First-principles data

CrNb3C2N2 (P-6m2)
functional: DFT (LDA)
remark: not the ground state
density of states within about 0.2 eV of the Fermi level: 0.600 states/eV per atom
spin polarisation near the Fermi level: 12.53 %
largest spin moment on one atom: 1.449 μB

B2 CdAg
functional: PET-MAD-S 1.6 (machine-learned potential)
volume: 18.8 Å³ per atom
experiment: volume = 18.46 Å³/atom (diffraction)

Sn3Ge3Si4 (Imm2), -1.5% biaxial strain in the (001) plane
functional: DFT-PBE
lattice constant a: 4.080 Å
lattice constant b: 4.109 Å
lattice constant c: 30.14 Å
density: 4.511 g/cm³
mean distance to the nearest neighbour: 2.495 Å
shortest distance from Ge to its first shell of neighbours: 2.449 Å

CsRbCl8 (Pc)
functional: DFT (LDA)
formation energy: -1.13 eV per atom

YV8Sb5 (Pmmn)
functional: DFT-PBE
magnetic moment: 0.00 μB per atom

CdCrMnO4 (C2/c)
functional: DFT-PBEsol
lattice constant a: 8.255 Å
lattice constant b: 8.539 Å
lattice constant c: 6.020 Å
density: 5.888 g/cm³
mean distance to the nearest neighbour: 1.962 Å
β of the conventional cell: 131.1 °

ordered SbOBr0.5I0.5 (P4mm)
functional: DFT (LDA)
remark: doubtful
hole mass (harmonic mean over directions): 0.565 m_e

TaAg (P4/nmm), under +4.5% shear between [110] and [001]
functional: DFT-PBEsol
density of states within about 0.2 eV of the Fermi level: 0.825 states/eV per atom
mean Fermi velocity: 4.012 10⁵ m/s
energy relative to the unstrained cell: 9.702 meV/atom
shear stress: 3.967 GPa